Computed values

* hexagonal close-packed rhenium, under uniaxial strain of -1.6% in the [1-100] direction: PBE N(E) within ~0.2 eV of EF 0.798 states/eV per atom, strain energy per atom 5.851 meV per atom, uniaxial normal stress (compression negative) -8.045 GPa
* GaNi3 (Pm-3m): r2SCAN+rVV10 N(E) within ~0.2 eV of EF 0.598 states/eV per atom, Fermi-surface average of vF 3.052 10⁵ m/s, near-EF spin polarization -62.17 %, arithmetic mean of the Voigt and Reuss shear moduli 91.53 GPa, VRH-averaged elastic modulus E 239.2 GPa, elastic constant C11 273.4 GPa; vs lab value: C11 191.1 GPa (rectangular parallelepiped resonance)